{"formula": "AlGa3SbAs3", "sg": "Pm, No. 6", "xc": "MS-PBEl", "theoretical lowest direct bandgap [eV]": 0.307}
{"formula": "ZnRbSb", "sg": "P-6m2, No. 187", "case": "cell parameters taken from KZnSb", "xc": "GW (G0W0@HSE06)", "theoretical lowest direct bandgap [eV]": 1.656}
{"formula": "ScSbO4", "sg": "P21/c, No. 14", "xc": "B1WC", "theoretical lowest direct bandgap [eV]": 3.801}
{"formula": "NaGeH3", "sg": "R3m", "xc": "GW (G0W0@r2SCAN)", "theoretical lowest direct bandgap [eV]": 4.074}
{"formula": "HfThF8", "sg": "I-4m2", "xc": "CAM-B3LYP+SOC", "theoretical lowest direct bandgap [eV]": 12.64, "Voigt–Reuss–Hill shear modulus [GPa]": 24.81, "Hill-averaged Young's modulus [GPa]": 65.76, "C11 [GPa]": 199.0, "C12 [GPa]": 64.93, "C13 [GPa]": 42.74}
{"formula": "AlHgSeI", "sg": "P3m1, No. 156", "xc": "BEEF-vdW", "theoretical lowest direct bandgap [eV]": 0.951}
{"formula": "Sn2ZrS4Se2", "sg": "P3m1, No. 156", "case": "external pressure of 1 GPa", "xc": "HSE06+D3(BJ)", "theoretical lowest direct bandgap [eV]": 1.803}
{"formula": "Hf2ZrSSe5", "sg": "P3m1, No. 156", "case": "external pressure of 1 GPa", "xc": "DFT-HSE06", "theoretical lowest direct bandgap [eV]": 1.719}
{"formula": "Na2GeMoN4", "sg": "I-4", "case": "+1.6% uniaxial strain along [001], other dimensions held", "xc": "DFT-r2SCAN", "theoretical lowest direct bandgap [eV]": 2.270}
{"formula": "CuAlTe2 (copper aluminum ditelluride)", "sg": "R3m, No. 160", "xc": "DFT-HSE06", "remark": "doubtful", "theoretical lowest direct bandgap [eV]": 0.268, "expt.": "CuAlTe2 (I-42d): band gap 2.06 eV (approximate)"}
{"formula": "Zr2CN4", "sg": "P-3m1, No. 164", "xc": "PBE0", "theoretical lowest direct bandgap [eV]": 4.119}
{"formula": "Zn2MgSSe2", "sg": "I-4m2, No. 119", "case": "under biaxial strain of +3% in the (100) plane, other dimensions fixed", "xc": "DFT-HSE06", "theoretical lowest direct bandgap [eV]": 2.678}
{"formula": "B2NAs", "sg": "P-4m2, No. 115", "xc": "TASK", "theoretical lowest direct bandgap [eV]": 0.265}
{"formula": "α-magnesium hydride", "sg": "P42/mnm, No. 136", "xc": "PBE0", "theoretical lowest direct bandgap [eV]": 6.561}
{"formula": "Sn2RbCsO3", "sg": "R-3m, No. 166", "case": "external pressure of 1.5 GPa", "xc": "GW (G0W0@HSE06)", "theoretical lowest direct bandgap [eV]": 2.252}
{"formula": "Tl2HSBr", "sg": "P4mm, No. 99", "case": "cell parameters taken from Tl2HSI", "xc": "DSH", "theoretical lowest direct bandgap [eV]": 3.161}
{"formula": "Ga2ZnGeN4", "sg": "Pm, No. 6", "xc": "LC-ωPBE", "theoretical lowest direct bandgap [eV]": 7.687, "expt.": "Ga2ZnGeN4 (alloy, P63mc): band gap 3.02 eV"}
{"formula": "Ba2SF2", "sg": "P-3m1", "case": "on the lattice of Sr2SF2", "xc": "DD-r2SCANH", "theoretical lowest direct bandgap [eV]": 5.615}
{"formula": "HgCd4SeTe4", "sg": "I-4, No. 82", "case": "+2.4% strain applied along the [110] axis", "xc": "rev-vdW-DF2", "remark": "doubtful: the gap is so narrow that the bands may be crossed or inverted", "theoretical lowest direct bandgap [eV]": 0.132}
{"formula": "SnCuLaS3", "sg": "P21/m, No. 11", "case": "+2% (001) biaxial strain", "xc": "vdW-DF3-opt1", "theoretical lowest direct bandgap [eV]": 1.597}
{"formula": "Al3GaZn2O8", "sg": "R-3m, No. 166", "case": "+2.4% (0001) biaxial strain", "xc": "r2SCAN+D4", "theoretical lowest direct bandgap [eV]": 4.014}
{"formula": "BeMgCd2Te4", "sg": "P-42m", "case": "-0.8% biaxial strain in the (001) plane", "xc": "DFT-HSE06", "theoretical lowest direct bandgap [eV]": 2.343}
{"formula": "BiHgSrK", "sg": "F-43m, No. 216", "xc": "DFT (LDA)", "theoretical lowest direct bandgap [eV]": 0.725}
{"formula": "AlTlCaS4", "sg": "Cmcm, No. 63", "case": "cell parameters taken from CaInAlS4", "xc": "DFT-HSE06", "theoretical lowest direct bandgap [eV]": 1.846}
{"formula": "TaInSr2O6", "sg": "C2/m, No. 12", "xc": "WC", "theoretical lowest direct bandgap [eV]": 3.985, "expt.": "TaInSr2O6 (P21/c): band gap 3.84 eV (powder, diffuse reflectance)"}
{"formula": "wurtz-stannite GaCd2AgS4", "xc": "HISS", "theoretical lowest direct bandgap [eV]": 2.801, "expt.": "optical gap 2.15 eV (orthorhombic, 300 K)"}
{"formula": "RbCsSe", "sg": "P4/nmm, No. 129", "xc": "sX-LDA", "theoretical lowest direct bandgap [eV]": 2.399, "orientationally averaged effective hole mass (harmonic average) [mₑ]": 1.325}
{"formula": "HgCs2Te2", "sg": "I4/mmm, No. 139", "xc": "HSEsol", "theoretical lowest direct bandgap [eV]": 2.393, "median optical transition energy [eV]": 5.385}
{"formula": "Al2S2Te", "sg": "I41md, No. 109", "case": "cell parameters taken from Ga2S2Te", "xc": "PBE0", "theoretical lowest direct bandgap [eV]": 4.393}
{"formula": "BaSeSO6", "sg": "R3, No. 146", "case": "+0.8% (0001) biaxial strain", "xc": "r2SCAN+D3(BJ)", "theoretical lowest direct bandgap [eV]": 4.280}
{"formula": "InGa3P3As", "sg": "R3m", "case": "-0.5% biaxial strain in the (0001) plane", "xc": "evGW@r2SCAN", "theoretical lowest direct bandgap [eV]": 1.407}
{"formula": "HgPSeS2", "sg": "C2/m, No. 12", "xc": "DD-PBE0", "theoretical lowest direct bandgap [eV]": 1.774}